LiH<sub>2</sub>I in No. 11, +1.5% (001) biaxial strain
functional: r2SCAN+D3(BJ)
E(ε) − E(0): 0.399 meV atom⁻¹
average in-plane stress (tensile positive): 0.562 GPa

hcp Li in P63/mmc
functional: GGA-PBEsol
density ρ: 0.570 g/cm^3
average nearest-neighbor distance ⟨d<sub>NN</sub>⟩: 3.033 Å
lattice constant a: 3.033 Å
c-axis lattice parameter: 5.078 Å
mean distance d<sub>avg</sub> of the 12 nearest atoms from the Li site: 3.059 Å
lab value: density 0.544 g/cm³ (hcp, 78 K, X-ray diffraction), a = 3.111 Å (β (A3, hcp), below 78 K)

WPd<sub>7</sub> in No. 139, pressurized to 4.5 GPa
functional: GGA-PBEsol
cell volume per atom: 14 Å3/atom

V3GaC in Pm-3m
functional: PET-OMat-S (machine-learned potential)
bulk modulus K: 184 GPa

ordered In<sub>0.6</sub>Ga<sub>0.4</sub>As<sub>0.2</sub>Sb<sub>0.8</sub> in No. 44
functional: HSE06 hybrid DFT
calculated bandgap: 0.2 eV

CsSrH<sub>3</sub> in No. 221, at the lattice parameters of CsCaH<sub>3</sub>
functional: GGA-PBEsol
hole effective mass (harmonic mean over directions): 0.574 mₑ

ZnS in P3m1, at 2 GPa
functional: GGA-PBEsol
cell volume per atom: 19 Å3/atom
lab value: ZnS (8-layer polytype, P63mc) at ambient pressure: volume 19.71 Å³/atom (diffraction)

AgPt<sub>4</sub>Zn<sub>3</sub> in No. 139
functional: r2SCAN meta-GGA
optical reflectivity at a wavelength of 589 nm: 53.94 %
refractive index at 589 nm: 2.562
extinction coefficient at 589 nm: 3.092
refractive index at 193 nm: 1.693
extinction coefficient at 193 nm: 1.624

SiO<sub>2</sub> in No. 40, pressurized to 16 GPa
functional: HSE06 hybrid DFT
calculated bandgap: 8.4 eV
lab value: SiO2 (α-quartz, P3121) at ambient pressure: band gap 8.9 eV

YIrGe2 in Cmcm, at 6 GPa
functional: HSEsol
cell volume per atom: 18 Å3/atom

Mg<sub>2</sub>Al<sub>2</sub>Se<sub>5</sub> in No. 164
functional: r2SCAN meta-GGA
calculated direct band gap: 1.905 eV

Cs<sub>3</sub>SO<sub>4</sub>H in No. 215, uniaxial [111] strain of -1%
functional: r2SCAN meta-GGA
electron band mass: 0.53 mₑ

Pt<sub>3</sub>Ag<sub>5</sub> in No. 166
functional: r2SCAN+rVV10
remark: doubtful: it includes the strain energy of another functional's geometry
formation energy: 0.0 eV per atom

ordered Mg<sub>0.4</sub>Hg<sub>0.2</sub>Zn<sub>0.4</sub>S in No. 119
functional: r2SCAN-L
hole effective mass (harmonic mean over directions): 0.642 mₑ

ordered Mg<sub>0.5</sub>Cd<sub>0.5</sub>Mn<sub>2</sub>SSe<sub>2</sub> in No. 1
functional: r2SCAN meta-GGA
remark: not the ground state
calculated bandgap: 1.2 eV

Zr<sub>3</sub>CO in No. 148
functional: r2SCAN meta-GGA
formation energy: -1.6 eV per atom

MnGa2PO8 in Cmmm
functional: PET-OMat-S (machine-learned potential)
lowest ω<sub>opt</sub>(Γ) (< 0 if imaginary): 75.64 cm⁻¹

ordered Ta<sub>0.5</sub>Nb<sub>0.5</sub>ZrSe<sub>3</sub>Te in No. 156
functional: HSE06 hybrid DFT
calculated bandgap: 0.0 eV

Ti3AuIn2 in P4/mmm, +1.5% biaxial strain in the (001) plane
functional: optB88-vdW
density of electronic states g(E) within roughly 0.2 eV on either side of the Fermi level: 0.926 states/eV per atom

CdHgS2 in R3m, +1.5% biaxial strain in the (10-10) plane
functional: Stillinger-Weber (force field)
cell volume per atom: 25 Å3/atom

LaPt4In in Cmmm
functional: PET-OMat-S (machine-learned potential)
bulk modulus K: 142 GPa

Y<sub>3</sub>ScO<sub>6</sub> in No. 148
functional: DD-r2SCANH
calculated bandgap: 7.2 eV

BaScPd<sub>2</sub>Sb<sub>2</sub> in No. 164
functional: MACE-MPA-0 (machine-learned potential)
remark: without LO-TO splitting
highest-frequency Γ mode without LO–TO splitting: 163 cm⁻¹

In7N3As3Sb in Imm2
functional: PET-OMAD-S (machine-learned potential)
formation energy: 0.1 eV per atom